Relaxed structures from a DFT study of interstitial P in HfS2 (P-3m1)

They can include metastable forms and reference structures, such as a clean host or a free molecule. Learned potentials proposed many of the starting structures, and made any amorphous part.

A periodic cell (Hf18PS36, atomic moments summing to 0.6 μB), relaxed in r2SCAN+rVV10 with forces of up to 0.29 eV/Å left:
55
Lattice="10.8913 0 0 5.4457 9.4321 0 0 0 11.7602" pbc="T T T"
Hf 10.829 6.305 0.009
Hf 7.205 0.034 0.145
Hf 10.794 0.036 0.068
Hf 5.359 3.164 0.065
Hf 8.969 3.164 0.124
Hf 12.625 3.227 0.127
Hf 7.204 6.276 0.13
Hf 14.45 6.324 0.116
Hf 9.074 9.414 0.178
S 3.551 2.124 1.519
S 10.815 2.122 1.507
S 5.367 5.266 1.538
S 9.023 5.277 1.52
S 12.605 5.282 1.518
S 7.161 8.411 1.498
S 10.826 8.352 1.545
S 14.462 8.415 1.543
S 7.162 2.138 1.565
S 1.886 1.048 4.423
S 5.519 1.037 4.448
S 9.11 1.04 4.441
S 7.316 4.147 4.449
S 5.488 7.284 4.43
S 9.16 7.292 4.431
S 3.685 4.173 4.47
S 10.946 4.174 4.468
S 12.764 7.313 4.474
Hf 5.505 9.405 5.767
Hf 9.146 9.4 5.843
Hf 1.872 3.128 5.898
Hf 5.496 3.119 5.91
Hf 9.122 3.131 5.901
Hf 7.329 6.245 5.855
Hf 3.686 6.258 5.907
Hf 10.948 6.264 5.897
Hf 12.754 9.409 5.896
S 7.35 8.338 7.215
S 3.683 2.056 7.318
S 7.311 2.072 7.336
S 10.947 2.055 7.291
S 5.51 5.219 7.324
S 9.122 5.22 7.332
S 12.762 5.214 7.341
S 10.938 8.366 7.324
S 14.598 8.378 7.302
P 0.426 0.005 9.4
S 5.372 1.063 10.446
S 8.85 1.134 10.436
S 1.95 1.157 10.364
S 3.559 4.22 10.423
S 7.195 4.221 10.417
S 10.819 4.187 10.397
S 5.364 7.214 10.376
S 8.986 7.381 10.412
S 12.648 7.378 10.411

A periodic cell (Hf36PS72, atomic moments summing to 0.6 μB), relaxed in r2SCAN+rVV10 with forces of up to 0.11 eV/Å left:
109
Lattice="10.8913 -6.2881 -5.8801 0 12.5762 -5.8801 10.8913 6.2881 5.8801" pbc="T T T"
S 9.014 1.048 -7.294
S 12.652 1.045 -7.287
S 7.206 4.199 -7.301
S 10.829 4.192 -7.301
S 14.455 4.202 -7.307
S 5.384 7.344 -7.287
S 9.012 7.34 -7.299
S 12.649 7.342 -7.299
S 16.278 7.354 -7.293
S 7.193 10.488 -7.279
S 10.833 10.48 -7.296
S 14.478 10.483 -7.288
S 10.851 -2.118 -7.232
S 3.555 10.512 -7.224
S 18.109 10.489 -7.237
Hf 10.813 0.029 -5.867
Hf 14.486 0.028 -5.852
Hf 9.011 3.152 -5.865
Hf 12.649 3.153 -5.87
Hf 16.279 3.167 -5.874
Hf 7.207 6.281 -5.861
Hf 10.833 6.292 -5.879
Hf 14.469 6.296 -5.867
Hf 18.098 6.315 -5.857
Hf 5.396 9.407 -5.857
Hf 9.019 9.432 -5.864
Hf 12.657 9.44 -5.864
Hf 10.846 12.583 -5.868
Hf 14.477 12.583 -5.855
Hf 8.994 -3.129 -5.777
Hf 1.751 9.404 -5.766
Hf 16.284 9.439 -5.844
Hf 19.908 9.45 -5.761
Hf 7.229 12.588 -5.847
Hf 18.102 12.571 -5.767
Hf 12.623 -3.036 -5.683
Hf 3.649 12.506 -5.685
S 10.816 -4.208 -4.384
S 9.007 -1.003 -4.399
S 12.644 -0.962 -4.361
S 7.193 2.11 -4.43
S 10.831 2.111 -4.43
S 14.469 2.121 -4.43
S 5.388 5.23 -4.431
S 9.02 5.242 -4.432
S 12.645 5.247 -4.441
S 16.273 5.238 -4.433
S 3.599 8.363 -4.386
S 7.208 8.379 -4.425
S 10.835 8.385 -4.44
S 14.456 8.382 -4.426
S 18.066 8.361 -4.386
S 1.734 11.526 -4.382
S 5.453 11.491 -4.355
S 9.039 11.529 -4.427
S 12.638 11.534 -4.432
S 16.237 11.523 -4.39
S 19.922 11.541 -4.37
S 12.657 1.015 -1.453
S 10.819 4.152 -1.518
S 14.507 4.163 -1.491
S 8.97 7.347 -1.521
S 12.677 7.356 -1.547
S 16.316 7.351 -1.457
S 7.172 10.515 -1.453
S 10.827 10.545 -1.486
S 14.493 10.518 -1.45
S 9.012 1.047 -1.421
S 16.285 1.034 -1.387
S 19.761 1.124 -1.351
S 7.191 4.187 -1.421
S 18.11 4.199 -1.389
S 5.379 7.344 -1.426
S 9.005 13.647 -1.386
S 12.658 13.645 -1.39
S 5.388 1.032 -1.346
S 1.999 1.189 -1.339
S 3.555 4.206 -1.346
S 10.822 16.608 -1.346
Hf 10.83 6.293 -0.214
Hf 12.661 3.131 -0.083
Hf 14.471 6.281 -0.095
Hf 12.645 9.449 -0.091
Hf 9.005 9.457 -0.085
Hf 21.726 0.001 -0.002
Hf 16.276 3.139 0.013
Hf 5.397 3.154 0.038
Hf 9.025 3.15 -0.001
Hf 7.204 6.298 -0.005
Hf 18.079 6.291 0.032
Hf 16.27 9.428 0.007
Hf 10.826 12.593 0.013
Hf 14.453 12.577 0.036
S 12.651 5.244 1.276
S 10.831 8.394 1.272
S 10.857 2.122 1.409
S 14.432 2.122 1.429
S 9.081 5.284 1.375
S 16.237 5.261 1.423
S 7.224 8.401 1.403
S 14.433 8.368 1.377
S 9.018 11.496 1.422
S 12.64 11.487 1.423
S 3.584 2.11 1.499
S 7.239 2.118 1.463
S 18.054 2.122 1.521
S 5.42 5.267 1.462
S 10.83 14.633 1.534
P 11.357 6.613 3.443

A periodic cell (Hf18PS36, atomic moments summing to 0.6 μB), relaxed in r2SCAN+rVV10 with forces of up to 0.10 eV/Å left:
55
Lattice="10.8913 0 0 5.4457 9.4321 0 0 0 11.7602" pbc="T T T"
S 7.242 2.171 1.315
S 5.408 5.308 1.34
S 9.079 5.307 1.349
S 12.712 5.455 1.327
S 10.854 8.439 1.318
S 7.245 8.503 1.349
S 14.49 8.451 1.336
S 3.836 2.091 1.396
S 10.685 2.084 1.381
P 2.009 2.702 2.328
S 7.263 4.136 4.428
S 5.449 7.289 4.45
S 9.085 7.293 4.44
S 12.725 7.28 4.432
S 5.439 0.983 4.453
S 9.097 0.981 4.451
S 3.641 4.136 4.477
S 10.922 4.122 4.458
S 1.821 0.936 4.553
Hf 5.459 3.089 5.873
Hf 9.077 3.087 5.855
Hf 3.643 6.237 5.881
Hf 7.271 6.23 5.867
Hf 10.899 6.237 5.851
Hf 5.444 9.356 5.927
Hf 9.082 9.356 5.924
Hf 12.709 9.377 5.855
Hf 1.819 3.082 5.978
S 3.657 2.039 7.336
S 7.272 2.036 7.295
S 10.874 2.042 7.33
S 5.463 5.183 7.3
S 9.088 5.182 7.281
S 12.706 5.2 7.317
S 7.264 8.286 7.341
S 10.914 8.311 7.31
S 14.507 8.318 7.318
S 5.417 1.13 10.25
S 9.046 1.12 10.207
S 3.607 4.274 10.215
S 7.261 4.322 10.223
S 10.879 4.267 10.231
S 5.464 7.408 10.247
S 9.039 7.379 10.216
S 12.678 7.435 10.202
S 1.794 1.14 10.279
Hf 10.831 0.051 11.637
Hf 9.072 3.22 11.636
Hf 5.487 3.277 11.592
Hf 10.901 6.347 11.64
Hf 14.494 6.377 11.614
Hf 9.058 9.423 11.593
Hf 7.242 0.085 11.689
Hf 12.701 3.243 11.682
Hf 7.25 6.363 11.749

A periodic cell (Hf18PS36, net moment 1 μB), relaxed in HSE06 with forces of up to 0.20 eV/Å left:
55
Lattice="10.8913 0 0 5.4457 9.4321 0 0 0 11.7602" pbc="T T T"
Hf 10.823 6.303 0.013
Hf 7.204 0.034 0.148
Hf 10.792 0.035 0.062
Hf 5.355 3.168 0.071
Hf 8.966 3.162 0.127
Hf 12.619 3.231 0.147
Hf 7.194 6.277 0.128
Hf 14.453 6.331 0.13
Hf 9.071 9.412 0.181
S 3.551 2.12 1.523
S 10.808 2.119 1.51
S 5.369 5.262 1.546
S 9.021 5.276 1.521
S 12.596 5.288 1.53
S 10.826 8.348 1.548
S 7.157 8.413 1.494
S 14.457 8.415 1.548
S 7.16 2.138 1.566
S 1.882 1.047 4.42
S 5.526 1.039 4.444
S 9.112 1.033 4.443
S 7.315 4.141 4.439
S 5.483 7.289 4.428
S 9.168 7.29 4.421
S 3.689 4.173 4.467
S 10.947 4.173 4.463
S 12.768 7.316 4.478
Hf 7.33 6.245 5.835
Hf 5.506 9.405 5.778
Hf 9.15 9.402 5.827
Hf 1.875 3.128 5.888
Hf 5.498 3.119 5.905
Hf 9.123 3.129 5.89
Hf 3.689 6.256 5.909
Hf 10.951 6.263 5.894
Hf 12.754 9.41 5.9
S 7.36 8.333 7.201
S 3.686 2.053 7.306
S 7.315 2.076 7.33
S 10.949 2.063 7.282
S 5.52 5.22 7.314
S 9.12 5.219 7.315
S 12.763 5.212 7.334
S 10.933 8.366 7.317
S 14.603 8.378 7.303
P 0.461 0.018 9.418
S 8.846 1.132 10.43
S 1.962 1.181 10.37
S 3.549 4.222 10.439
S 7.19 4.218 10.421
S 10.817 4.184 10.409
S 5.347 7.194 10.381
S 8.98 7.381 10.419
S 12.648 7.376 10.423
S 5.372 1.063 10.454

A periodic cell (Hf18PS36, net moment 1 μB), relaxed in DD-RSH-CAM with forces of up to 0.17 eV/Å left:
55
Lattice="10.8913 0 0 5.4457 9.4321 0 0 0 11.7602" pbc="T T T"
Hf 10.824 6.303 0.01
Hf 7.205 0.034 0.149
Hf 10.791 0.036 0.069
Hf 5.356 3.167 0.069
Hf 8.968 3.16 0.128
Hf 12.619 3.228 0.147
Hf 7.195 6.278 0.129
Hf 14.452 6.333 0.13
Hf 9.07 9.412 0.182
S 3.551 2.12 1.526
S 10.809 2.121 1.518
S 5.369 5.262 1.548
S 9.023 5.276 1.524
S 12.595 5.287 1.531
S 7.156 8.414 1.5
S 7.16 2.138 1.569
S 10.827 8.346 1.55
S 14.456 8.415 1.555
S 1.881 1.048 4.416
S 5.527 1.038 4.441
S 9.111 1.034 4.439
S 7.315 4.141 4.437
S 5.482 7.288 4.423
S 9.168 7.289 4.416
S 3.69 4.174 4.465
S 10.947 4.173 4.461
S 12.767 7.316 4.474
Hf 7.33 6.248 5.834
Hf 5.505 9.404 5.776
Hf 9.148 9.401 5.826
Hf 1.875 3.127 5.889
Hf 5.498 3.119 5.906
Hf 9.123 3.127 5.891
Hf 3.688 6.258 5.909
Hf 10.951 6.263 5.895
Hf 12.755 9.409 5.9
S 7.358 8.336 7.207
S 3.685 2.051 7.309
S 7.315 2.075 7.334
S 10.95 2.061 7.286
S 5.52 5.222 7.317
S 9.119 5.219 7.317
S 12.763 5.212 7.337
S 10.932 8.368 7.319
S 14.604 8.379 7.307
P 0.456 0.018 9.413
S 5.371 1.061 10.45
S 8.85 1.13 10.424
S 1.958 1.175 10.366
S 3.549 4.222 10.435
S 7.192 4.219 10.419
S 10.817 4.182 10.405
S 5.35 7.199 10.376
S 8.98 7.383 10.416
S 12.649 7.378 10.418

A periodic cell (Hf18PS36, net moment 1 μB), relaxed in HSE06:
55
Lattice="10.8913 0 0 5.4457 9.4321 0 0 0 11.7602" pbc="T T T"
S 7.238 2.181 1.311
S 5.406 5.31 1.343
S 9.08 5.31 1.347
S 12.708 5.456 1.328
S 10.848 8.444 1.317
S 14.488 8.454 1.339
S 3.849 2.095 1.392
S 10.679 2.096 1.379
S 7.244 8.51 1.353
P 2.035 2.695 2.335
S 9.098 0.972 4.45
S 7.264 4.131 4.422
S 5.45 7.29 4.449
S 9.087 7.292 4.441
S 12.726 7.278 4.427
S 5.436 0.978 4.453
S 3.642 4.131 4.473
S 10.923 4.116 4.451
S 1.819 0.924 4.561
Hf 5.461 3.085 5.876
Hf 9.078 3.082 5.853
Hf 3.643 6.233 5.882
Hf 7.272 6.225 5.865
Hf 10.903 6.233 5.851
Hf 5.442 9.353 5.941
Hf 9.085 9.352 5.938
Hf 12.709 9.373 5.857
Hf 1.822 3.075 5.968
S 3.661 2.04 7.344
S 7.274 2.034 7.299
S 10.873 2.043 7.337
S 5.465 5.181 7.305
S 9.091 5.176 7.284
S 12.708 5.194 7.319
S 10.919 8.304 7.32
S 14.503 8.311 7.327
S 7.264 8.278 7.353
S 5.414 1.135 10.24
S 9.043 1.118 10.198
S 3.6 4.277 10.21
S 7.26 4.333 10.213
S 10.885 4.267 10.224
S 5.46 7.413 10.246
S 9.035 7.382 10.211
S 12.679 7.441 10.198
S 1.788 1.146 10.274
Hf 10.828 0.059 11.641
Hf 9.074 3.224 11.626
Hf 5.486 3.284 11.58
Hf 10.9 6.35 11.636
Hf 14.492 6.379 11.615
Hf 9.053 9.429 11.59
Hf 7.237 0.092 11.688
Hf 12.701 3.242 11.697
Hf 7.248 6.369 11.749

A periodic cell (Hf18PS36, net moment 1 μB), relaxed in DD-RSH-CAM with forces of up to 0.11 eV/Å left:
55
Lattice="10.8913 0 0 5.4457 9.4321 0 0 0 11.7602" pbc="T T T"
S 7.238 2.18 1.315
S 5.405 5.31 1.345
S 12.711 5.453 1.328
S 10.846 8.444 1.32
S 14.488 8.454 1.342
S 3.841 2.098 1.396
S 10.684 2.095 1.384
S 9.082 5.309 1.353
S 7.245 8.511 1.357
P 2.027 2.699 2.338
S 5.436 0.977 4.449
S 9.099 0.973 4.446
S 7.264 4.131 4.419
S 10.925 4.115 4.45
S 5.45 7.289 4.445
S 9.087 7.292 4.437
S 12.726 7.278 4.423
S 3.639 4.13 4.47
S 1.82 0.927 4.557
Hf 5.46 3.084 5.875
Hf 9.079 3.082 5.853
Hf 3.643 6.233 5.881
Hf 7.272 6.226 5.864
Hf 10.903 6.233 5.85
Hf 5.442 9.352 5.94
Hf 9.085 9.352 5.937
Hf 12.709 9.373 5.856
Hf 1.821 3.076 5.973
S 3.662 2.039 7.348
S 7.274 2.034 7.302
S 10.872 2.042 7.341
S 5.465 5.181 7.307
S 9.091 5.177 7.287
S 12.709 5.196 7.323
S 10.919 8.303 7.322
S 14.503 8.311 7.33
S 7.264 8.278 7.355
S 5.415 1.134 10.237
S 9.042 1.119 10.197
S 3.599 4.279 10.206
S 7.26 4.332 10.212
S 10.885 4.268 10.22
S 5.463 7.413 10.243
S 9.036 7.382 10.209
S 12.677 7.441 10.194
S 1.788 1.144 10.267
Hf 10.829 0.059 11.641
Hf 9.074 3.225 11.628
Hf 5.485 3.282 11.581
Hf 10.9 6.35 11.637
Hf 14.492 6.381 11.613
Hf 9.053 9.43 11.589
Hf 7.237 0.091 11.69
Hf 12.701 3.241 11.691
Hf 7.25 6.368 11.751
